With r²SCAN, we obtain for ordered Ta0.5Nb0.5N (P4/mmm) a formation energy of -1.06 eV/atom. Calculations on CoNi5O6 (P-3m1) with PET-OMat-S (machine-learned potential) (remark: without LO-TO splitting) yield a highest zone-center phonon of 536 cm-1. With LDA, we obtain for La2Se2HI (Pmm2) ((100)-plane biaxial strain: +1%) (remark: doubtful: the gap is so narrow that the bands may be crossed or inverted) a calculated band gap of 0.14 eV. Calculations on Pd3CuSn4 (P-3m1) (lattice parameters set to Au3CuSn4 values) with GGA-PBEsol yield a density of states within about 0.2 eV of the Fermi level of 0.517 states/eV per atom. Calculations on NaI (Fm-3m) ((110)-plane biaxial strain: +1.6%) with LDA yield an energy relative to the unstrained cell of 1.845 meV/atom and a mean in-plane stress, positive in tension of 0.590 GPa. With LDA, we obtain for CdZn3S3Se (P3m1) (remark: doubtful: it includes the strain energy of another functional's geometry) a formation energy of -0.77 eV/atom. With Tersoff (force field), we obtain for SiC (P63mc) (-1% biaxial strain in the (0001) plane) a volume of 10.2 Å³/atom. In experiments on unstrained SiC (51-layer polytype, R3m), the volume is 10.34 Å³/atom (diffraction). With GGA-PBE, we obtain for Be3ZnO4 (Amm2) (+2.25% uniaxial strain along [010], other dimensions held) a lowest optical phonon at the zone centre (negative if imaginary) of 120.4 cm⁻¹. With GGA-PBE, we obtain for TiTaC2 (R3m) a volume of 13.7 Å³/atom. With MACE-MPA-0+D3(BJ) (machine-learned potential), we obtain for LuTaO4 (Immm) a transverse speed of sound in a polycrystal of 3.016 km/s and an elastic Debye temperature of 429.5 K. With r²SCAN, we obtain for Te (P3121) a volume of 35.7 Å³/atom. Experimentally, it has a volume of 34.00 Å³/atom (diffraction). With GGA-PBE, we obtain for TlH2F (P4/mmm) (on the lattice of InH2F) a mean distance to the nearest neighbour of 1.966 Å and a mean distance from the Tl site to its 4 nearest neighbours of 1.897 Å. Calculations on Ba2ZrTiO6 (P4/mmm) with LDA (remark: doubtful) yield an electron effective mass of 0.67 m_e. With PBE+U, we obtain for Mn2FeAsO7 (Cm) a volume of 12.8 Å³/atom. With PBE+D3, we obtain for PbSn2C3 (P3m1) (-3% uniaxial deformation along [0001]) a volume of 16.7 Å³/atom. Calculations on Mg3HgS2Se2 (Cm) with GLLB-SC (remark: doubtful) yield a hole mass (harmonic mean over directions) of 0.808 m_e.